{"formula": "beta-Ge3N4", "case": "(0001)-oriented surface, 6.2-Å-thick slab", "xc": "HSE06@PBE", "ionisation energy [eV]": 7.01}
{"formula": "ordered In0.25Ga0.75Sb", "sg": "P-43m", "case": "tin at the gallium position, on 1 of 12 sublattice sites", "xc": "DFT (PBEsol)", "remark": "doubtful", "ΔE_sub [eV]": 0.71}
{"formula": "ordered W0.5Mo0.5S2", "case": "bismuth at the molybdenum position in a sheet, 16.7% Bi-doped", "xc": "DFT-LDA", "electron work function [eV]": 5.74}
{"formula": "InGa2SbBi2", "sg": "P3m1", "case": "neutral vacant antimony site, periodic cell with 24 atoms", "xc": "LAK", "density of states within about 0.4 eV of the Fermi energy [states/eV per atom]": 0.209}
{"formula": "Sb2Te3", "sg": "R-3m", "case": "sheet, 3 layers", "xc": "DFT-LDA", "ionisation energy [eV]": 4.64}
{"formula": "Cs2SiF6", "sg": "Fm-3m", "xc": "SevenNet-l3i5 (machine-learned potential)", "volume [A^3/atom]": 20.7, "lab value": "volume = 19.52 Å³/atom (diffraction)"}
{"formula": "Zn5S2Se2Te", "sg": "Imm2", "case": "(100) surface, 6.0 Å film", "xc": "HSE03", "computed direct band gap [eV]": 2.232}
{"formula": "Li3CaMnN3", "sg": "R-3", "case": "copper at the calcium position, on 1 of 4 sublattice sites", "xc": "DFT (PBE)", "remark": "doubtful: the moment doesn't fit the electron count, so bands are partly filled on this k-mesh", "total spin magnetic moment of the cell [μB]": 0.817, "largest single-site spin moment (m_max) [μB]": 1.576}
{"formula": "Pb3ZrTi2O9", "sg": "Pm", "case": "barium at the lead position (4-fold site), on 1 of 6 sublattice sites", "xc": "DFT (PBEsol)", "ΔE_sub [eV]": -4.15}
{"formula": "monoclinic Cu2SnS3", "case": "(0 1 0)-oriented surface, 17.1-Å-thick slab", "xc": "DFT (PBE)", "electron affinity χ [eV]": 4.87}
{"formula": "Cu2AgTeS3Cl", "sg": "Cm", "xc": "DFT (PBE)", "ρ [g/cm^3]": 4.628, "mean nearest-neighbour (NN) spacing [angstrom]": 2.363, "lattice constant a [angstrom]": 8.192, "b-axis lattice constant [angstrom]": 7.764, "cell length c [angstrom]": 5.657, "β (conventional cell) [degrees]": 99.76}
{"formula": "BiTaS4", "sg": "Cm", "xc": "r2SCAN+D3(BJ)", "remark": "doubtful", "density of states within about 0.4 eV of the Fermi energy [states/eV per atom]": 0.165}
{"formula": "β-Li2SO4", "sg": "P2_1/c", "xc": "PBE+D3(BJ)", "E_form [eV/atom]": -1.86, "lab value": "formation enthalpy = -1434.4 kJ/mol (298 K)"}
{"formula": "In2O3", "sg": "C2/c", "case": "(001) surface, 7.9 Å film", "xc": "DFT (PBEsol)", "ionisation energy [eV]": 6.38, "lab value": "In2O3 (Ia-3): ionisation energy = 8.15 eV"}
{"formula": "TiNbO4", "sg": "Pnc2", "case": "(0 1 0)-oriented surface, 4.7-Å-thick slab", "xc": "DFT (PBEsol)", "mean nearest-neighbour (NN) spacing [angstrom]": 1.839, "z_max − z_min of the slab's atomic positions [angstrom]": 4.680, "minimum atomic pair distance r_min [angstrom]": 1.796}
{"formula": "TaNbN", "sg": "P31m", "xc": "DFT (PBEsol)", "E_form [eV/atom]": -1.10}
{"formula": "Y3BiCl12", "sg": "Im-3m", "xc": "DFT (PBEsol)", "remark": "doubtful: the cell and its end members may not have kept one structure", "energy relative to the composition-weighted average of BiCl3 and YCl3 in their Pm-3m forms [meV per atom]": 10.48}
{"formula": "ZrSeTe", "sg": "P3m1", "xc": "PBE+D3(BJ)", "volume [A^3/atom]": 26.5}
{"formula": "ordered Ga0.5Al0.5P", "sg": "P3m1", "case": "silicon at the phosphorus position (next to 3 Al and 1 Ga), on 1 of 18 sublattice sites", "xc": "HSE06 hybrid DFT", "remark": "doubtful", "total spin magnetic moment of the cell [μB]": 1}
{"formula": "ZrTi2N3", "sg": "Immm", "case": "(001) surface, 9.3 Å film", "xc": "DFT-LDA", "remark": "doubtful: it includes the strain energy of another functional's geometry", "surface energy γ [J/m^2]": 3.15}
{"formula": "NbW3Te3SSe4", "case": "two-dimensional (2D) nanosheet", "xc": "DFT (PBEsol)", "remark": "doubtful", "electron work function [eV]": 5.03}
{"formula": "LaTi2TaO8", "sg": "I-4m2", "case": "(100) surface, 3.5 Å film", "xc": "PW91", "ionisation energy [eV]": 6.95}
{"formula": "CSi7", "sg": "R3m", "case": "(11-20)-oriented surface, 5.5-Å-thick slab", "xc": "DFT (PBEsol)", "density of states within about 0.2 eV of the Fermi energy [states/eV per atom]": 0.233}
{"formula": "3R-AgCrO2", "case": "zinc at the silver position, on 1 of 7 sublattice sites", "xc": "LDA+U", "remark": "not the ground state", "total spin magnetic moment of the cell [μB]": 20, "largest single-site spin moment (m_max) [μB]": 2.908}